rhombohedral In4Ga2AlP7 [R3m, rhombohedral], neutral In vacancy defect (site 4 of 4), 42-atom host supercell, chemical potentials taken from the elemental phases by MACE-MPA-0 (machine-learned potential) -> defect formation enthalpy ΔHf 3.01 eV
hexagonal Mg4IrPdIn2 [P-6m2, hexagonal], (11-20) facet, 6.9 Å thin film by r²SCAN (remark: doubtful) -> density of electronic states g(E) within roughly 0.2 eV on either side of the Fermi level 0.578 states/eV per atom
orthorhombic Pd2NiTe2 [Ibam, orthorhombic] by r²SCAN -> density of electronic states g(E) within roughly 0.2 eV on either side of the Fermi level 0.579 states/eV per atom
YZnAsO [R-3m], neutral Y vacancy, 32-atom cell by r²SCAN (remark: doubtful: the moment doesn't fit the electron count, so bands are partly filled on this k-mesh) -> computed widest DOS gap near the Fermi level EF 1.547 eV, computed HOMO-LUMO gap 0.000 eV [lab value: undoped YZnAsO (P4/nmm): band gap = 1.9 eV (optical)]
rhombohedral ZnInAsSe [R3m, rhombohedral] by HSE -> computed widest DOS gap near the Fermi level EF 0.987 eV, computed HOMO-LUMO gap 0.987 eV
Pt2NiCuAl6 [P3m1], (11-20) surface, 4.1 Å film by GGA-PBEsol (remark: doubtful) -> density of electronic states g(E) within roughly 0.2 eV on either side of the Fermi level 0.496 states/eV per atom
ThP2S6 [P42/m], neutral O interstitial, 36-atom cell by HSE -> computed widest DOS gap near the Fermi level EF 3.562 eV, computed HOMO-LUMO gap 3.562 eV
CuAl2-type FeGe2, Sb at the Fe position, 1 out of 8 by r²SCAN+rVV10 -> density of electronic states g(E) within roughly 0.4 eV on either side of the Fermi level 0.434 states/eV per atom, degree of spin polarisation around EF -1.17 %, total spin magnetic moment of the cell 13.71 μ_B, largest local magnetic moment (spin contribution) 2.508 μ_B
NaCa3Bi2H [Immm], (100) surface, 6.9 Å film by r²SCAN -> work function φ 3.47 eV
hexagonal LaIr2Al3 [P6/mmm, hexagonal], neutral antisite Al on the Ir sublattice, 36-atom supercell by MVS -> density of electronic states g(E) within roughly 0.4 eV on either side of the Fermi level 0.510 states/eV per atom
trigonal HfTiAsP [P-3m1, trigonal], Pb at the As position, 1 out of 8 by mBEEF (remark: doubtful: it includes the strain energy of another functional's geometry) -> substitution energy 2.29 eV
MgPb3S4 [R-3m], (11-20) surface, 6.1 Å film by r²SCAN -> electron affinity (EA) 4.23 eV
monoclinic LaTlInBiSe4 [P2/m, monoclinic] by SOGGA11 -> K0 31 GPa
cubic Li8Be4SnGe3 [P-43m, cubic] by WC (remark: doubtful: the gap is so narrow that the bands may be crossed or inverted) -> computed electronic band gap 0.06 eV
Y2STe2 [R3m] by r²SCAN+D3(BJ) -> volume 31.2 Å³/atom
orthorhombic HfO2 [Pbcn, orthorhombic] by r²SCAN -> a-axis length 4.903 angstrom, cell length b 5.742 angstrom, c lattice constant 5.223 angstrom
tetragonal Ti2PtNi2 [P4/mbm, tetragonal], (100) facet, 10.1 Å thin film by DFT-LDA -> density of electronic states g(E) within roughly 0.2 eV on either side of the Fermi level 0.759 states/eV per atom
monoclinic VPt4Pd2 [C2/m, monoclinic], (110) facet, 7.0 Å thin film by optPBE-vdW -> work function φ 5.29 eV
monoclinic AsP [P2/m, monoclinic] by rMGGAC -> density of electronic states g(E) within roughly 0.2 eV on either side of the Fermi level 0.109 states/eV per atom
rhombohedral Ag4Cu [R-3m, rhombohedral], (10-11) facet, 9.8 Å thin film by HSE12s -> work function φ 4.08 eV
tetragonal Hf3TaMn4 [P4/mmm, tetragonal], Nb at the Ta position, 1 out of 4 by r²SCAN -> degree of spin polarisation around EF -58.88 %
trigonal TiNb3C2P2 [P3m1, trigonal] by r²SCAN -> a-axis length 3.276 angstrom, c lattice constant 11.51 angstrom, density 6.405 g/cc, mean NN distance 2.294 angstrom, separation of the closest pair of atoms 2.182 angstrom
triclinic Cs6Li9S2Br13 [P1, triclinic], distant pair by PBEsol+SOC -> total spin magnetic moment of the cell 1.997 μ_B, largest local magnetic moment (spin contribution) 0.426 μ_B, maximum on-site orbital magnetic moment (absolute value) 0.013 μ_B
trigonal TaMo2Si2C5 [P3m1, trigonal], neutral C vacancy defect (site 2 of 5), 40-atom host supercell, chemical potentials taken from the elemental phases by GGA-PBEsol -> defect formation enthalpy ΔHf 0.35 eV